DFT-HSE06 run on orthorhombic Sr5N3 [Cmcm, orthorhombic] finished: calculated E_g = 0.0 eV
DFT-HSE06 run on LiGd2SiB3O10 [P-1] finished: calculated E_g = 6.7 eV
HSE06 with spin-orbit coupling run on monoclinic SiTe [P21/c, monoclinic] finished: calculated E_g = 0.5 eV [observed: SiTe (amorphous): optical gap = 1.24 eV (mobility edge to mobility edge transition, pump-probe reflectivity)]
DFT-HSE06 run on rhombohedral Zr2CsAs3 [R-3m, rhombohedral] finished: calculated E_g = 0.0 eV
DFT-HSE06 run on orthorhombic ReNa2N3 [Cmc21, orthorhombic] finished: calculated E_g = 2.7 eV
HSE06+D3 run on Zn4(SH)S3Cl [Pmn21] finished: calculated E_g = 3.3 eV
DFT-HSE06 run on rhombohedral MgCaSe2 [R-3m, rhombohedral] finished: calculated E_g = 3.3 eV
DFT-HSE06 run on hexagonal Mo3W3Ga2Te6 [P-6, hexagonal] finished: calculated E_g = 0.3 eV
DFT-HSE06 run on monoclinic MgCu3Ba6Li7Ge4Si2S24 [P2, monoclinic] finished: calculated E_g = 2.5 eV
DFT-HSE06 run on triclinic AuAg32Li7F40 [P1, triclinic] finished: calculated E_g = 1.2 eV
an optimally tuned hybrid with spin-orbit coupling run on CuAl2PN4 [Pnma] finished: calculated E_g = 4.4 eV
DFT-HSE06 run on hexagonal VLiSi2N4 [P63/mmc, hexagonal] finished: calculated E_g = 0.4 eV
DFT-r2SCAN run on monoclinic Co3Mn5B32 [P2/m, monoclinic] finished: calculated E_g = 0.0 eV
DFT-r2SCAN run on Cs6Rb3Al3H4F14 [Immm] finished: calculated E_g = 4.4 eV
optB88-vdW run on Ta2CSeS [P321] finished: calculated E_g = 0.0 eV
DFT-HSE06 run on AgTa2F12 [P-1] finished: calculated E_g = 3.2 eV
DFT-HSE06 run on garnet La3Li3Te2O12 finished: calculated E_g = 5.1 eV
DFT-HSE06 run on Cu2ZnTiS4 [I-42m] finished: calculated E_g = 1.6 eV
G0W0 with spin-orbit coupling run on orthorhombic InLiNa4O4 [Pmmn, orthorhombic] finished: calculated E_g = 4.3 eV
DFT-HSE06 run on orthorhombic Ga2Ni5O8 [Immm, orthorhombic] finished: calculated E_g = 3.6 eV
r2SCAN+rVV10 run on CaLu2ZrSeS5 [P1] finished: calculated E_g = 2.2 eV
DFT-r2SCAN run on orthorhombic Rh5Sc [Cmmm, orthorhombic] finished: calculated E_g = 0.0 eV
DFT-HSE06 run on triclinic Ir2Ba7O13 [P1, triclinic] finished: calculated E_g = 1.9 eV
HSE06+D3 run on hexagonal Cu2S [P63/mmc, hexagonal] finished: calculated E_g = 0.0 eV [observed: band gap = 1.2 eV (hexagonal, p-type)]
DFT-r2SCAN run on triclinic V7Nb3O20 [P1, triclinic] finished: calculated E_g = 0.0 eV
DFT-HSE06 run on Cs2RbAl2AsSe3 [P21/m] finished: calculated E_g = 2.5 eV
DFT-HSE06 run on orthorhombic MoRhYO6 [Pna21, orthorhombic] finished: calculated E_g = 2.0 eV
DFT-HSE06 run on orthorhombic PbO [Pnma, orthorhombic] finished: calculated E_g = 2.5 eV [observed: PbO (tetragonal alpha-PbO, P4/nmm): band gap = 1.9 eV (optical measurement)]
DFT-r2SCAN run on ZrTaN2 [P63/mmc], no spin finished: calculated E_g = 0.0 eV
DFT-r2SCAN run on orthorhombic SnPdTh [Pnma, orthorhombic], NSP calculation finished: calculated E_g = 0.0 eV
DFT-PBEsol run on rhombohedral Zr3N4 [R3m, rhombohedral] finished: calculated E_g = 0.6 eV [observed: Zr3N4 (cubic Th3P4 type, I-43d): band gap = 1.6 eV (direct; spectroscopy combined with theory, soft X-ray spectroscopy)]
DFT-HSE06 run on SrPb6Cu2S8 [C222] finished: calculated E_g = 1.3 eV